Computed values

A sheet of PtSnS2Se2 (uniaxial strain of +1% in the sheet plane, transverse to the shortest primitive vector) was studied in r²SCAN, where its lattice constant a equals 3.682 Å, its lattice constant b equals 6.432 Å, its mean distance to the nearest neighbour equals 2.479 Å, its height between the outermost atoms equals 2.884 Å, its shortest distance from Se to its first shell of neighbours equals 2.502 Å and its longest distance from Se to its first shell of neighbours equals 2.694 Å. Within PBE+U, V4Mn3CaO12 (#8) is found to have a lattice constant a of 10.57 Å, a lattice constant b of 7.614 Å, a lattice constant c of 7.425 Å and a β of the conventional cell of 134.3 °. YPb2TaO6 (Amm2) (+4.5% uniaxial strain along [010]) was studied in PBE, where its lattice constant a equals 8.018 Å, its lattice constant b equals 6.479 Å, its lattice constant c equals 6.403 Å, its density equals 7.790 g/cm³, its mean distance to the nearest neighbour equals 2.072 Å and its shortest distance from Y to its first shell of neighbours equals 2.218 Å. CoFeTe2 (#44) was studied in PBEsol, where its lattice constant a equals 3.932 Å, its lattice constant b equals 10.21 Å, its lattice constant c equals 6.816 Å, its density equals 8.981 g/cm³ and its mean distance to the nearest neighbour equals 2.527 Å. GaAlBi2 (P-4m2) (-2% uniaxial strain along [001]) was studied in PBE, where its lattice constant a equals 4.597 Å, its lattice constant c equals 6.293 Å, its density equals 6.428 g/cm³, its mean distance to the nearest neighbour equals 2.784 Å, its shortest distance from Bi to its first shell of neighbours equals 2.783 Å and its longest distance from Bi to its first shell of neighbours equals 2.787 Å. In experiments on Ga2HgS4 (defect chalcopyrite, I-4), the density is 5 g/cm³. Ga2HgS4 (#5) was studied in PBEsol, where its lattice constant a equals 7.794 Å, its lattice constant b equals 10.23 Å, its lattice constant c equals 5.512 Å and its density equals 5.005 g/cm³. Nb2Ta2HfC5 (#8) ((001) biaxial strain, ε = +0.8%) was studied in PBEsol, where its lattice constant a equals 9.971 Å, its lattice constant b equals 4.501 Å, its lattice constant c equals 7.099 Å, its density equals 11.53 g/cm³, its mean distance to the nearest neighbour equals 2.226 Å and its shortest distance from Nb to its first shell of neighbours equals 2.220 Å. Within PBEsol, NiAgSrAs2 (#119) ((001) biaxial strain, ε = -1%) is found to have a lattice constant a of 4.212 Å, a lattice constant c of 10.72 Å, a density of 7.053 g/cm³, a mean distance to the nearest neighbour of 2.663 Å, a shortest distance from Sr to its first shell of neighbours of 3.252 Å and a longest distance from Sr to its first shell of neighbours of 3.409 Å. Experiment gives unstrained NiAs2 (rammelsbergite, Pnnm) a density of 7.1 g/cm³ (specific gravity). Within PBEsol, NiAs2 (#15) ([001] axis strained uniaxially by +1%) is found to have a lattice constant a of 6.583 Å, a lattice constant b of 5.910 Å, a lattice constant c of 5.994 Å, a density of 6.735 g/cm³, a mean distance to the nearest neighbour of 2.289 Å and a shortest distance from As to its first shell of neighbours of 2.289 Å. Within PBE+D3(BJ), WSTe (#187) ((0001) biaxial strain, ε = -1.2%) is found to have a lattice constant a of 3.271 Å, a lattice constant c of 13.03 Å, a density of 9.447 g/cm³, a mean distance to the nearest neighbour of 2.565 Å, a shortest distance from Te to its first shell of neighbours of 2.697 Å and a longest distance from Te to its first shell of neighbours of 2.697 Å. Within PBE, BiFe2AlO6 (R3) is found to have a lattice constant a of 5.255 Å, a lattice constant c of 14.14 Å, a density of 6.535 g/cm³, a mean distance to the nearest neighbour of 1.981 Å, a shortest distance from Al to its first shell of neighbours of 1.952 Å and a longest distance from Al to its first shell of neighbours of 1.966 Å. Within PBEsol, VWN2 (Pmm2) (at 2.5 GPa) is found to have a lattice constant a of 2.740 Å, a lattice constant b of 2.794 Å, a lattice constant c of 4.814 Å, a density of 11.84 g/cm³, a mean distance to the nearest neighbour of 2.101 Å and a shortest distance from W to its first shell of neighbours of 2.117 Å. Hf3ZrO8 (Amm2) (+1.5% biaxial strain in the (001) plane) was studied in PBE, where its lattice constant a equals 3.652 Å, its lattice constant b equals 7.300 Å, its lattice constant c equals 10.43 Å, its density equals 9.018 g/cm³, its mean distance to the nearest neighbour equals 2.081 Å and its shortest distance from Hf to its first shell of neighbours equals 2.076 Å. HfVSe4 (P2/m) (+1.5% biaxial strain in the (100) plane) was studied in PBE+D3(BJ), where its lattice constant a equals 5.875 Å, its lattice constant b equals 3.586 Å, its lattice constant c equals 6.232 Å, its density equals 6.897 g/cm³, its mean distance to the nearest neighbour equals 2.559 Å and its shortest distance from Hf to its first shell of neighbours equals 2.641 Å. Experimentally, InNi2 (InNi2 type, P63/mmc) at ambient pressure has a = 4.179, c = 5.131 Å (β form). hexagonal InNi2 (#194) (at 6 gigapascals) was studied in PBE, where its lattice constant a equals 4.266 Å, its lattice constant c equals 5.179 Å, its density equals 9.450 g/cm³ and its mean distance to the nearest neighbour equals 2.505 Å. In the lab, Ag5PS4Cl2 (Amm2) shows a = 7.409, b = 11.143, c = 6.258 Å (diffraction, on the paper's own axes). Within PBEsol, Ag5PS4Cl2 (#38) ([001] axis strained uniaxially by +2%) is found to have a lattice constant a of 7.251 Å, a lattice constant b of 11.03 Å, a lattice constant c of 6.191 Å, a density of 5.161 g/cm³, a mean distance to the nearest neighbour of 2.319 Å and a shortest distance from Ag to its first shell of neighbours of 2.457 Å. FeCr3Li4O8 (#5) was studied in PBE+U, where its lattice constant a equals 10.33 Å, its lattice constant b equals 5.904 Å, its lattice constant c equals 5.133 Å and its β of the conventional cell equals 109.4 °. Experiment gives Cr2Al (I4/mmm) a = 3, c = 8.65 Å (tetragonal MoSi2 type, 298 K, powder neutron diffraction) and a density of 5.633 g/cm³ (X-ray). C11b Cr2Al (I4/mmm) was studied in r²SCAN, where its lattice constant a equals 2.920 Å, its lattice constant c equals 8.642 Å, its density equals 5.902 g/cm³ and its mean distance to the nearest neighbour equals 2.436 Å. Sn2NiCu5 (#38) ((010) biaxial strain, ε = -2%) was studied in r²SCAN, where its lattice constant a equals 4.191 Å, its lattice constant b equals 5.549 Å, its lattice constant c equals 9.380 Å, its density equals 9.346 g/cm³, its mean distance to the nearest neighbour equals 2.573 Å and its shortest distance from Cu to its first shell of neighbours equals 2.535 Å. Within PBEsol, YGe2NbO8 (#82) is found to have a lattice constant a of 4.863 Å, a lattice constant c of 10.68 Å, a density of 5.984 g/cm³, a mean distance to the nearest neighbour of 1.841 Å, a shortest distance from O to its first shell of neighbours of 1.777 Å and a longest distance from O to its first shell of neighbours of 1.789 Å. Within PBEsol, Pt7Si4 (#44) ((100) biaxial strain, ε = +1%) is found to have a lattice constant a of 3.669 Å, a lattice constant b of 12.11 Å, a lattice constant c of 7.196 Å, a density of 15.35 g/cm³, a mean distance to the nearest neighbour of 2.423 Å and a shortest distance from Pt to its first shell of neighbours of 2.360 Å. W2CrRbO8 (#164) was studied in PBE+U, where its lattice constant a equals 5.802 Å and its lattice constant c equals 7.760 Å. Within PBE+U, CrCo4SiO8 (#5) is found to have a lattice constant a of 8.303 Å, a lattice constant b of 8.318 Å, a lattice constant c of 5.876 Å and a β of the conventional cell of 134.9 °. Within PBE, Co2Hf3Si3 (#63) is found to have a lattice constant a of 3.825 Å, a lattice constant b of 9.938 Å and a lattice constant c of 12.80 Å. In the lab, unstrained InAs (cubic, F-43m) shows a density of 5.667 g/cm³ (300 K). In the lab, unstrained InAs (wurtzite, P63mc) shows a = 4.274 Å. 2H-InAs ((0001) biaxial strain, ε = -1%) was studied in PBEsol, where its lattice constant a equals 4.256 Å, its lattice constant c equals 7.103 Å, its density equals 5.657 g/cm³, its mean distance to the nearest neighbour equals 2.621 Å, its shortest distance from In to its first shell of neighbours equals 2.621 Å and its longest distance from In to its first shell of neighbours equals 2.639 Å. Within PBE, LaYSc2O6 (P-3m1) is found to have a lattice constant a of 3.677 Å, a lattice constant c of 12.40 Å, a density of 4.732 g/cm³, a mean distance to the nearest neighbour of 2.129 Å, a shortest distance from La to its first shell of neighbours of 2.402 Å and a longest distance from La to its first shell of neighbours of 2.402 Å. Al2GaBP4 (#6) ((001) biaxial strain, ε = -1%) was studied in PBE, where its lattice constant a equals 7.404 Å, its lattice constant b equals 3.667 Å, its lattice constant c equals 10.70 Å, its density equals 2.955 g/cm³, its mean distance to the nearest neighbour equals 2.192 Å and its shortest distance from P to its first shell of neighbours equals 1.997 Å. B5N2P3 (Imm2) was studied in PBE, where its lattice constant a equals 2.970 Å, its lattice constant b equals 14.79 Å, its lattice constant c equals 4.216 Å, its density equals 3.138 g/cm³ and its mean distance to the nearest neighbour equals 1.720 Å. When unstrained Zr3GeO8 (I-42m) is measured, a = 5.005, c = 10.55 Å (neutron diffraction). Within PBEsol, Zr3GeO8 (I-42m) (+1.6% biaxial strain in the (001) plane) is found to have a lattice constant a of 5.083 Å, a lattice constant c of 10.32 Å, a density of 5.908 g/cm³, a mean distance to the nearest neighbour of 1.961 Å, a shortest distance from O to its first shell of neighbours of 1.795 Å and a longest distance from O to its first shell of neighbours of 2.162 Å. Within r²SCAN, Si3C (#156) ((0001) biaxial strain, ε = +0.8%) is found to have a lattice constant a of 3.448 Å, a lattice constant c of 17.76 Å, a density of 2.623 g/cm³, a mean distance to the nearest neighbour of 2.047 Å, a shortest distance from Si to its first shell of neighbours of 1.922 Å and a longest distance from Si to its first shell of neighbours of 2.352 Å. ZnCr4SiC2 (#187) was studied in PBEsol, where its lattice constant a equals 2.823 Å, its lattice constant c equals 12.19 Å, its density equals 6.429 g/cm³, its mean distance to the nearest neighbour equals 2.095 Å, its shortest distance from C to its first shell of neighbours equals 1.921 Å and its longest distance from C to its first shell of neighbours equals 1.972 Å. Within PBE, Ba3Ti2SnO9 (Pmm2) (+0.8% uniaxial strain along [100]) is found to have a lattice constant a of 4.109 Å, a lattice constant b of 12.13 Å, a lattice constant c of 4.188 Å, a density of 6.126 g/cm³, a mean distance to the nearest neighbour of 2.137 Å and a shortest distance from Sn to its first shell of neighbours of 2.055 Å.